DFT results

Al2Ti3La3C2 (space group P4mm) was studied in r2SCAN+D3(BJ), where its density of states within about 0.2 eV of the Fermi level equals 0.693 states/eV per atom. Within DFT-LDA, Al5AuW2 (space group P4/mmm) (under 10 GPa pressure) is found to have a density of states within about 0.2 eV of the Fermi level of 0.208 states/eV per atom. Ti2LaBaO6 (space group Fm-3m) was studied in DFT (r2SCAN), where its density of states within about 0.2 eV of the Fermi level equals 0.272 states/eV per atom, its shear modulus (Hill average) equals 107.2 GPa, its Young's modulus (Hill average) equals 270.9 GPa, its elastic constant C11 equals 340.4 GPa, its elastic constant C12 equals 117.0 GPa and its elastic constant C44 equals 104.2 GPa. ZnNiLa2Sb4 (space group P-4m2) was studied in revTPSS, where its density of states within about 0.2 eV of the Fermi level equals 0.309 states/eV per atom. Within DFT (PBEsol), RuNbTiHfN4 (space group P2/m) is found to have a density of states within about 0.2 eV of the Fermi level of 0.742 states/eV per atom. Within DFT (PBEsol), NiTa5 (space group Cmmm) (under 7.5 GPa pressure) is found to have a density of states within about 0.2 eV of the Fermi level of 0.878 states/eV per atom. Within DFT-LDA, SmAuSi (space group P4/nmm) is found to have a density of states within about 0.2 eV of the Fermi level of 2.034 states/eV per atom, a spin polarisation near the Fermi level of 65.10 % and a largest spin moment on one atom of 6.004 μB. CrPI (space group P-6m2) was studied in r2SCAN+rVV10, where its density of states within about 0.2 eV of the Fermi level equals 0.615 states/eV per atom, its spin polarisation near the Fermi level equals 100 % and its largest spin moment on one atom equals 3.728 μB. Al2AgCo (space group P4/mmm) was studied in rVV10, where its density of states within about 0.2 eV of the Fermi level equals 0.306 states/eV per atom, its mean Fermi velocity equals 6.681 10⁵ m/s, its spin polarisation near the Fermi level equals 13.25 % and its largest spin moment on one atom equals 0.577 μB. As measured, Ni (Fm-3m) has an ordered moment of 0.6 μB (for Ni, reduced to saturation at 0 K). Within DFT-LDA, body-centered cubic nickel is found to have a density of states within about 0.2 eV of the Fermi level of 1.888 states/eV per atom, a mean Fermi velocity of 2.586 10⁵ m/s, a spin polarisation near the Fermi level of -35.76 % and a largest spin moment on one atom of 0.405 μB. Re2S3Te (space group P3m1) was studied in DFT-LDA, where its density of states within about 0.2 eV of the Fermi level equals 0.805 states/eV per atom and its largest spin moment on one atom equals 0.000 μB. Within DFT (PBE), K2OsCl5Br (space group I4mm) is found to have a density of states within about 0.2 eV of the Fermi level of 0.617 states/eV per atom, a spin polarisation near the Fermi level of -99.96 % and a largest spin moment on one atom of 1.347 μB. Within LAK, TaNbCSi (space group R3m) is found to have a density of states within about 0.2 eV of the Fermi level of 0.628 states/eV per atom and a mean Fermi velocity of 4.938 10⁵ m/s. ZnPtY2 (space group P4/mmm) ((001) biaxial strain, ε∥ = +1%, ε⊥ = 0) was studied in PW91, where its density of states within about 0.2 eV of the Fermi level equals 0.595 states/eV per atom and its mean Fermi velocity equals 4.681 10⁵ m/s. Within DFT (PBEsol), Co4YSrC4 (space group F222) (using the SrYIr4C4 cell parameters) is found to have a density of states within about 0.2 eV of the Fermi level of 0.831 states/eV per atom. Within revPBE, niobium phosphide (NbP) (space group P6_3/mmc) is found to have a density of states within about 0.2 eV of the Fermi level of 0.452 states/eV per atom and an energy relative to the I41md structure of 56.51 meV/atom.